DFT results

antifluorite rubidium sulphide; PBE0; mean atomic volume: 39.2 A^3/atom [experiment: volume 37.31 Å³/atom (diffraction)]
CrB in Cmcm; SCAN; mean atomic volume: 8.2 A^3/atom [experiment: volume 8.55 Å³/atom (diffraction)]
CsHoZnTe3 in Cmcm; r2SCAN meta-GGA; mean atomic volume: 36.6 A^3/atom [experiment: volume 35.31 Å³/atom (153 K, diffraction)]
CsAg5Te3 in P42/mnm; DFT (PBEsol); mean atomic volume: 26.2 A^3/atom [experiment: volume 27.51 Å³/atom (diffraction)]
zircon-type yttrium arsenate in I41/amd; PBE0; mean atomic volume: 13.1 A^3/atom [experiment: volume 12.40 Å³/atom (diffraction)]
MoPt2-type VPt2; r2SCAN+rVV10; mean atomic volume: 14.4 A^3/atom [experiment: volume 14.39 Å³/atom (diffraction)]
Ba3ThSe7 in Imm2; vdW-DF3-opt2; mean atomic volume: 31.1 A^3/atom
perovskite KCoF3 in Pm-3m; DFT (PBE); mean atomic volume: 13.9 A^3/atom [experiment: volume 13.49 Å³/atom (diffraction)]
tetragonal potassium dioxide; LAK; mean atomic volume: 16.3 A^3/atom [experiment: volume 18.16 Å³/atom (diffraction)]
rock-salt cobalt monoxide; vdW-DF2; mean atomic volume: 10.3 A^3/atom [experiment: volume 9.68 Å³/atom (diffraction)]
full-Heusler Ru2MnGe; HSE06 hybrid DFT; mean atomic volume: 13.3 A^3/atom
Na2MoO4 in Fd-3m; LAK; mean atomic volume: 13.1 A^3/atom [experiment: volume 13.50 Å³/atom (298 K, diffraction)]
PdPb2 in I4/mcm; HSEsol; mean atomic volume: 22.6 A^3/atom [experiment: volume 22.95 Å³/atom (diffraction)]
Cs3Bi2I6Cl3 in P-3m1; optB88-vdW; mean atomic volume: 42.2 A^3/atom
spinel cadmium chromite in Fd-3m; AM05; mean atomic volume: 11.2 A^3/atom [experiment: volume 11.34 Å³/atom (diffraction)]
copper thiophosphate (Cu3PS4) in Pmn21; r2SCAN-L; mean atomic volume: 17.3 A^3/atom [experiment: volume 17.52 Å³/atom (diffraction)]